First-principles data

formula	space group	theory	average volume per atom [Å³/atom]	expt.
Heusler Co2MnSi	Fm-3m	RPBE	11.4	volume = 11.09 Å³/atom (diffraction)
In4Te3 (tetraindium tritelluride)	Pnnm	HSE06+D3	30.3	volume = 31.62 Å³/atom (diffraction)
cesium mercury tin selenide Cs2HgSn3Se8	P2_12_12_1	AM05	36.6	volume = 33.20 Å³/atom (293 K, diffraction)
CuSO4	Pnma	LDA	10.8	volume = 11.30 Å³/atom (diffraction)